LDA run on titanium zinc silicide (TiZn₂Si) (P4/mmm), ε_biax = +1% in the (001) plane finished: mean atomic volume = 14 Å^3/atom
PBEsol run on half-Heusler lithium zinc arsenide finished: mean atomic volume = 17 Å^3/atom
r2SCAN run on intermetallic Mo₂RuNi (P4/mmm) finished: mean atomic volume = 14 Å^3/atom
GFN1-xTB (tight binding) run on ordered Ge₀.₂₅Si₀.₇₅ (Pmmn), ε_biax = -1.5% in the (001) plane finished: mean atomic volume = 22 Å^3/atom
r2SCAN run on Pb2Ti3O8 (C2/m), +0.5% biaxial strain in the (010) plane finished: mean atomic volume = 14 Å^3/atom
r2SCAN+SOC run on ZnPb₂SSe₂ (Imm2) finished: mean atomic volume = 28 Å^3/atom
r2SCAN run on CsPtH2 (Cmcm) finished: mean atomic volume = 22 Å^3/atom
MACE-MPA-0 (machine-learned potential) run on AlTaO₄ (aluminum tantalate) (C2/m) finished: mean atomic volume = 12 Å^3/atom [experimental value: volume = 11.73 Å³/atom (diffraction)]